Gd2 Ni1 Zn3 (#25); PBEsol; volume per atom 19 Å³/atom
cadmium selenate (#63); PBEsol; volume per atom 14 Å³/atom
C2 Fe3 Ga1 (#194); PBEsol; volume per atom 10 Å³/atom
Ag4 C1 O6 Si1 (#6); SCAN; volume per atom 12 Å³/atom
iodine (#139), at 2 GPa; PBEsol+D3(BJ); volume per atom 32 Å³/atom; vs lab value: I (Cmce) at ambient pressure: volume = 42.63 Å³/atom (diffraction)
Au1 Pb1 Y1 (#194); HSE06; volume per atom 24 Å³/atom; vs lab value: Au1 Pb1 Y1 (F-43m): volume = 25.39 Å³/atom (diffraction)
Fe4 Mn1 Pt3 (#47); HISS; volume per atom 15 Å³/atom
As1 Au1 Cu1 K4 P1 (#8), at 3 GPa; r2SCAN; volume per atom 25 Å³/atom
chalcostibite CuSbS2 (Pnma), at 1.5 GPa; HSE06; volume per atom 20 Å³/atom; vs lab value: CuSbS2 (Pnma) at ambient pressure: volume = 20.69 Å³/atom (diffraction)
carbon dioxide (#205); PET-OMat-S+D3(BJ) (machine-learned potential); volume per atom 15 Å³/atom; vs lab value: volume = 14.82 Å³/atom (150 K, diffraction)
Si2 Sn1 (#53), +2% uniaxial strain along [010]; PBEsol; volume per atom 24 Å³/atom
AgCu2AlTe4 (I-42m); r2SCAN+rVV10; volume per atom 27 Å³/atom
Ag3 Ga1 (#194); PBEsol; volume per atom 16 Å³/atom
Cu3 Ti2 (#129), +1.2% biaxial strain in the (001) plane; EAM (force field) (remark: doubtful: it relaxed to a cell whose proportions differ from the given one's by over 8%); volume per atom 14 Å³/atom; vs lab value: unstrained Cu3 Ti2 (P4/nmm): volume = 13.67 Å³/atom (diffraction)
Mo1 Nb1 S1 Se5 W1 (#8), +1.2% biaxial strain in the (001) plane; rev-vdW-DF2; volume per atom 21 Å³/atom
BaSrPb2Se4 (P2/m); LDA; volume per atom 30 Å³/atom
As1 In6 N5 (#157), -2.4% uniaxial strain along [11-20]; GFN1-xTB (tight binding); volume per atom 18 Å³/atom
Hf1 N4 Zr3 (#12), -0.75% uniaxial strain along [100]; r2SCAN; volume per atom 12 Å³/atom
Ca1 N6 (#70), -3.6% biaxial strain in the (100) plane; SevenNet-0 (machine-learned potential); volume per atom 13 Å³/atom
Ge2 Hg1 Ni8 Zn5 (#65); r2SCAN; volume per atom 12 Å³/atom
Al5 Co3 Ge1 Mn3 (#35); MACE-MPA-0 (machine-learned potential); volume per atom 12 Å³/atom
B1 Ga2 In1 Sb4 (#160), at 2 GPa; HISS; volume per atom 26 Å³/atom
Ca1 P2 Se3 Sr1 Te3 (#1); r2SCAN+D3(BJ); volume per atom 31 Å³/atom
Hf2CrSi2 (C2/m), spins ferromagnetic; r2SCAN; volume per atom 16 Å³/atom